First-principles data

* orthorhombic molybdenum gallium silicide MoGaSi (Fdd2, No. 43): r2SCAN meta-GGA mass per unit volume 7.52 g cm⁻³, atomisation energy per atom 4.64 eV/atom, density of states at the Fermi level 0.511 per eV per atom
* monoclinic CaGeTe2 (Pm, No. 6): HSE06 hybrid DFT theoretical E_g (direct) 1.39 eV
* orthorhombic nickel zirconium tungsten nitride NiZrWN4 (Pnma, No. 62): r2SCAN meta-GGA magnetic moment 0.00 μB/atom
* MgPtSn2 (C2): r2SCAN meta-GGA formation energy -0.42 eV/atom
* tetragonal intermetallic WFe3Pd4 (I4/mmm, No. 139): r2SCAN meta-GGA K_0 196 GPa
* Ge2N (P-3): r2SCAN meta-GGA formation energy 0.06 eV/atom
* NbSe3 (P21/m), no spin: r2SCAN+rVV10 mass per unit volume 6.41 g cm⁻³, atomisation energy per atom 4.49 eV/atom, density of states at the Fermi level 0.298 per eV per atom [observed: NbSe3 (monoclinic, Pm): density 6.406 g/cm³]
* trigonal Th14SbAs6O7N7 (P3, No. 143): r2SCAN+rVV10 formation energy -2.53 eV/atom
* CoIr (P63/mmc), (10-12) surface: r2SCAN meta-GGA WF 5.06 eV
* tetragonal copper aluminum tin arsenide CuAlSn2As4 (I-4, No. 82): r2SCAN meta-GGA magnetic moment 0.00 μB/atom
* tetragonal AgSiTe2 (P4_32_12, No. 96): r2SCAN+rVV10 mass per unit volume 5.50 g cm⁻³, formation energy ΔE_cp relative to the most competing phases -11 meV per atom, atomisation energy per atom 3.35 eV/atom
* orthorhombic cobalt aluminum boride CoAlB (Cmcm, No. 63): r2SCAN meta-GGA formation energy -0.17 eV/atom
* orthorhombic tin tungsten oxide SnWO5 (Cmcm, No. 63): r2SCAN+rVV10 mass per unit volume 6.62 g cm⁻³, formation energy ΔE_cp relative to the most competing phases 132 meV per atom, atomisation energy per atom 5.77 eV/atom
* rock-salt calcium monotelluride (Fm-3m, No. 225): r2SCAN+rVV10 mass per unit volume 4.36 g cm⁻³, atomisation energy per atom 4.29 eV/atom [observed: density 4.33 g/cm³ (B1), cohesive energy 662 kJ/mol (heats of formation)]
* monoclinic iron tantalum selenide Fe3TaSe5 (C2, No. 5): r2SCAN+rVV10 (remark: the magnetic order is undecided) max. atomic moment 3.25 μ_B, saturation magnetisation μ_0M_s 0.22 T, absolute DOS spin polarization at E_F 55 %, ferromagnetic stabilization energy relative to the lowest competing magnetic order -125 meV per magnetic atom
* monoclinic lithium thallium bromide LiTlBr4 (P2_1/c, No. 14): r2SCAN+rVV10 theoretical E_g (direct) 1.96 eV
* cubic potassium tungsten oxide KW4O12 (Im-3m, No. 229): r2SCAN meta-GGA mass per unit volume 7.15 g cm⁻³, formation energy ΔE_cp relative to the most competing phases 38 meV per atom, atomisation energy per atom 6.25 eV/atom, density of states at the Fermi level 0.12 per eV per atom
* triclinic AlSi5B23 (P1, No. 1), (-111) surface plane: r2SCAN+rVV10 (remark: may be polar) surface formation energy 2.38 J m⁻²
* trigonal Sc2CHF (P-3m1, No. 164): r2SCAN+rVV10 mass per unit volume 3.57 g cm⁻³, formation energy ΔE_cp relative to the most competing phases 1 meV per atom, atomisation energy per atom 5.62 eV/atom
* rhombohedral titanium niobium manganese germanide Ti4Nb2Mn6Ge (R-3m, No. 166): r2SCAN meta-GGA magnetic moment 0.18 μB/atom
* CdSiP2 (I-42d): HSE06 hybrid DFT theoretical band gap E_g 2.01 eV [observed: band gap 2.2 eV (chalcopyrite, 0 K)]
* monoclinic thallium antimonide (P2_1/c, No. 14): r2SCAN+rVV10 cell volume per atom 32.0 Å³ per atom [observed: TlSb (Pm-3m): volume 28.76 Å³/atom (diffraction)]
* Sr3ZnSn3 (Imm2): r2SCAN meta-GGA cell volume per atom 32.4 Å³ per atom
* orthorhombic ScClF6 (Cmcm, No. 63): r2SCAN meta-GGA modulus of rigidity 17 GPa, elastic modulus 41 GPa
* monoclinic lanthanum boride La3B2 (Pm, No. 6): r2SCAN meta-GGA formation energy -0.22 eV/atom
* CuTaWO7 (P1): r2SCAN+rVV10 mass per unit volume 7.59 g cm⁻³, formation energy ΔE_cp relative to the most competing phases 34 meV per atom, atomisation energy per atom 6.25 eV/atom
* orthorhombic niobium chromium gallium carbide Nb12CrGa5C6 (Amm2, No. 38): r2SCAN+DMFT at 600 K with a fixed double counting magnetic-ion PDOS normalized to the total DOS at the poorer DMFT gap edge (0 when the gap is absent or determined by a wide band) 0.00 %
* orthorhombic manganese iron indium oxide MnFe3In2O9 (Cmcm, No. 63): r2SCAN+U+rVV10 magnetic moment 0.07 μB/atom
* Rb3VS4 (I-43m): GW (G₀W₀@HSE06) theoretical band gap E_g 3.46 eV
* monoclinic magnesium cobalt palladium oxide MgCoPdO3 (Cm, No. 8): r2SCAN+U (remark: the magnetic order is undecided) saturation magnetisation μ_0M_s 0.57 T, ferromagnetic stabilization energy relative to the lowest competing magnetic order 0.0 meV per magnetic atom
* trigonal intermetallic Na2AgGaBi2 (P3m1, No. 156): r2SCAN+rVV10 magnetic moment 0.00 μB/atom
* rhombohedral scandium niobium oxide ScNbO3 (R-3, No. 148): r2SCAN meta-GGA formation energy -3.13 eV/atom